Q: What does PET-MAD-S 1.6 (machine-learned potential) give for Li2MgSb in P63/mmc (remark: without LO-TO splitting)?
A: The highest Γ-point phonon frequency is 360 1/cm.

Task: estimate the DFT-PBE result for Ca4ZnO5 in I4/mmm.
Answer: CBM effective mass 0.46 m₀

Task: estimate the DFT-PBEsol result for La2Sb in I4/mmm.
Answer: density of electronic states g(E) within roughly 0.2 eV on either side of the Fermi level 1.331 states/eV per atom, isotropic shear modulus μ (Hill approximation) 31.06 GPa, isotropic Young's modulus in the Voigt–Reuss–Hill (VRH) scheme 78.89 GPa, single-crystal elastic constant C11 87.81 GPa, single-crystal elastic constant C12 39.19 GPa and single-crystal elastic constant C13 36.89 GPa

Task: estimate the PBE+D3(BJ) result for Sb2Se3 in Pnma.
Answer: a 11.68 Å, unit-cell parameter b 3.989 Å, c 11.31 Å, theoretical density 6.056 g/cm³ and average distance from each atom to its closest neighbor 2.692 Å
As measured, Sb2Se3 (Pnma) has a = 11.788, b = 3.979, c = 11.635 Å (300 K, powder XRD, on the paper's own axes) and a density of 5.81 g/cm³ (orthorhombic).

Task: estimate the SevenNet-l3i5+D3(BJ) (machine-learned potential) result for K2CdF2I2 in P4/mmm.
Answer: single-crystal elastic constant C11 46.45 GPa, single-crystal elastic constant C12 19.05 GPa, single-crystal elastic constant C13 6.39 GPa, single-crystal elastic constant C33 32.27 GPa and single-crystal elastic constant C44 -1.17 GPa

Task: estimate the DFT-r2SCAN result for ordered NbAs0.75P0.25 in C2 (+1.6% biaxial strain parallel to (010)).
Answer: atomic volume 17.5 A^3/atom

Q: What does DFT-PBE give for ordered Hg0.5Zn0.5Se in P3m1 (+1.6% biaxial strain parallel to (0001))?
A: The total energy per atom referenced to zero strain is 3.170 meV per atom and the average in-plane stress (tensile positive) is 1.287 GPa.

Task: estimate the DFT (LDA) result for rhombohedral graphite (C) in R-3m.
Answer: atomic volume 8.6 A^3/atom
As measured, it has a volume of 8.74 Å³/atom (diffraction).

Q: What does DFT-r2SCAN give for Ba3SrMo4O16 in P1 (+1.5% biaxial strain in the (010) plane)?
A: The d_max from Sr to its first coordination shell is 2.708 Å and the strain component in the direction normal to (010) is -1.350 %.

Q: What does PW91 give for InAl3C3 in P-6m2?
A: The calculated electronic band gap is 0.00 eV.

Task: estimate the DFT-PBE result for Co2PdNi2 in R-3m (+2% biaxial strain in (0001), no Poisson relaxation).
Answer: magnetic moment 1.05 μB per atom

Task: estimate the MACE-MPA-0 (machine-learned potential) result for ordered SrZr0.5Hf0.5O3 in Pmm2.
Answer: formation energy -3.44 eV atom⁻¹